Computed values

SrTa4O11 (P6_322, #182), Fe_Ta defect (site 2 of 2), site fraction 1/8; r2SCAN; substitution energy 8.11 eV
Co3RhTe4Br4 (R3m); HISS; hole mass (harmonic mean over directions) 0.744 m_e
Cs2NaMnH6 (P-3m1, #164); r2SCAN+rVV10; formation energy -0.25 eV/atom
YLuSb2O8 (C2, #5); HSE06; volume 12.2 Å³/atom
NaCl-type neptunium monosulfide; PBEsol; magnetic moment 1.93 μB/atom
calcium thiosilicate (Ca2SiS4) (Fddd, #70); GW (G0W0@PBEsol); theoretical smallest direct gap 4.367 eV
In3Al2Sb5 (R3m, #160), (11-20) facet, 9.0 Å thick film; TPSS (remark: doubtful: it includes the strain energy of another functional's geometry); surface energy 0.38 J/m2
Cs2PdHgCl6 (I4/mmm, #139); r2SCAN; lattice constant a 7.491 Å; lattice constant c 10.76 Å [measured: a = 7.432, c = 10.874 Å (diffraction)]